Computed values

The (001) surface of TaPd10Cu4 (C2/m) (slab: large) was studied in RPBE, where its adsorption energy of O by RPBE equals 1.69 eV, its adsorption energy of OH by RPBE equals 1.00 eV and its adsorption energy of O less that of OH by RPBE equals 0.69 eV. In the lab, NbSiAs (P4/nmm) shows a volume of 16.04 Å³/atom (diffraction). Within GGA-PBEsol, NbSiAs (P4/nmm) is found to have a volume of 16 Å³ per atom. NdMg2 (Fd-3m) was studied in r²SCAN, where its bulk modulus equals 40 GPa. Measurements on Ag3SbS3 (P21/c) find a volume of 21.49 Å³/atom (diffraction). Ag3SbS3 (P21/c) was studied in r²SCAN, where its volume equals 22 Å³ per atom. Within r²SCAN, MnLuSi2 (C2/m) is found to have a volume of 17 Å³ per atom. InNb12MgSi4C6 (P-6) was studied in r²SCAN, where its volume equals 14 Å³ per atom. The point defect H_i in Al4Ni11Fe (I4/mmm) was studied in r²SCAN, where its binding energy of one added H atom equals 0.30 eV, its volume that one added H atom takes up equals 1.9 Å³, its change of the cell's net moment with one H atom added equals -0.69 μB and its net moment lost on adding one H atom equals 0.69 μB. alpha-molybdenum trioxide (Pnma) was studied in G0W0@r2SCAN (with r2SCAN's spin-orbit coupling added), where its calculated least direct gap by G0W0 with spin-orbit coupling equals 4.72 eV and its calculated excess of the least direct gap over the band gap by G0W0 with spin-orbit coupling equals 0.97 eV. Within HSE, TlPb3HfNb3O13 (R3) is found to have a calculated band gap of 2.8 eV. Within r2SCAN+rVV10, a (0001)-oriented Ba2PI surface (R-3m) (remark: may be polar) is found to have a surface energy of 0.8 J/m². Within r²SCAN, Ca16Y24ZnGe23 (Amm2) is found to have a density of 4.52 g/cm³, an energy above competing phases of 40 meV/atom, a cohesive energy of 4.30 eV/atom and a states at Fermi level of 0.13 per eV per atom. Within r2SCAN+rVV10, MoZnHg7Mg7Se8S8 (Pm) is found to have a formation energy of -0.8 eV per atom. Within BEEF-vdW, half-Heusler RuZrSb (compare: mixture) is found to have a formation energy in BEEF-vdW of -0.509 eV per atom, a spread of the formation energy over BEEF-vdW's ensemble of 0.147 eV per atom, a spread of the energy above the mixture of its competing phases of 78 meV per atom and a share of the ensemble in which it lies below the mixture of its competing phases of 12 %. copper indium diselenide (CuInSe2) (P2/m) was studied in r2SCAN+rVV10, where its mean surface energy of the equilibrium shape equals 0.28 J/m², its share of the equilibrium shape on its main form of face equals 51 %, its flatness of the equilibrium shape equals 1.77, its elongation of the equilibrium shape equals 1.68, its sphericity of the equilibrium shape equals 0.76 and its formation energy of a 5 nm particle equals -0.381 eV per atom. Au2Zr (I4/mmm) (spin-restricted) was studied in r²SCAN, where its formation energy equals -0.6 eV per atom. OsIr5Ni10Te32 (C2) was studied in r²SCAN, where its bulk modulus equals 42 GPa.